DFT results

[r2SCAN+U] scheelite-type lutetium orthovanadate (I41/a): mean atomic volume = 11.3 Å^3/atom; vs experiment: LuVO4 (I41/amd): volume = 12.80 Å³/atom (298 K, diffraction)
[r2SCAN] alpha-Eu2GeS4: mean atomic volume = 24.6 Å^3/atom; vs experiment: Eu2GeS4 (P21/m): volume = 24.56 Å³/atom (diffraction)
[HSE06] Mn3SeS2 (Immm): mean atomic volume = 18.5 Å^3/atom
[HSEsol] KTaBr3Cl3 (R3m): enthalpy of formation = -1.47 eV per atom
[r2SCAN] Ir6Nb3Lu5B4 (Pmmm): mean atomic volume = 15.2 Å^3/atom
[r2SCAN+rVV10] Ni16V6Si7 (Fm-3m): enthalpy of formation = -0.51 eV per atom
[HSE06] In2Sr3As4 (Pnnm): theoretical band-gap energy = 0.79 eV
[r2SCAN] HfMn2Rh3 (P-3m1): enthalpy of formation = -0.74 eV per atom